Computed values

1. Li₂ZnSnTe₄ (space group #121): PET-OMat-S (machine-learned potential) volume 31.9 Å^3/atom
2. RhCu2Al (space group P4/mmm): r²SCAN bulk resistivity × MFP, basal plane 10.29 10⁻¹⁶ Ω m², product of resistivity and electron mean free path along the c direction 26.93 10⁻¹⁶ Ω m²
3. GaAl₃N₃Sb (space group #8): PBEsol E_form -0.49 eV atom⁻¹
4. InN (space group P-6m2): vdW-DF2 volume 14.8 Å^3/atom [expt.: InN (P63mc): volume = 15.39 Å³/atom (diffraction)]